DFT results

| Formula | Space group | experiment | Theory | Remark | Formation energy [eV/atom] |
|---|---|---|---|---|---|
| Sc2InYN4 | R-3m | - | PET-OMAD-S (machine-learned potential) | - | -1.44 |
| famatinite (Cu3SbS4) | - | formation enthalpy = -200 kJ/mol (298 K, EMF) | r2SCAN | - | -0.33 |
| B1 SrTe | - | - | PBE | - | -1.75 |
| D022 NbPd3 | I4/mmm | - | PBE | - | -0.43 |
| ordered Al0.25Sc0.25In0.5N | R-3m | - | PET-OMAD-S (machine-learned potential) | - | -0.69 |
| ScInN2 | R3m | - | PET-OMat-S (machine-learned potential) | - | -0.81 |
| LaCdGe | P63mc | - | PBE | doubtful: it includes the strain energy of another functional's geometry | -0.51 |
| NaCl-type ScSb | - | formation enthalpy = -224 kJ/mol, or -1.161 eV/atom (298 K, direct synthesis calorimetry) | r2SCAN | doubtful: it includes the strain energy of another functional's geometry | -1.14 |
| Sc4SN3 | Pm-3m | - | PBE | - | -1.69 |
| TiTaAg2 | P-6m2 | - | PBE | doubtful: it includes the strain energy of another functional's geometry | 0.23 |
| InAl2P2As | I-4m2 | - | PET-OMAD-S (machine-learned potential) | - | -0.39 |
| In2AlP3 | I-4m2 | - | PET-OMat-S (machine-learned potential) | - | -0.35 |
| ordered Ta0.5Nb0.5C | P-6m2 | - | PBE | - | -0.48 |
| VFe2Al | Fm-3m | - | LDA | - | -0.52 |
| NiAs-type MgSe | P63/mmc | MgSe (phase not stated): formation enthalpy = -272.9 kJ/mol | PBE | - | -1.23 |
| ordered In0.25Ga0.75As | P-4m2 | - | LAK | - | -0.46 |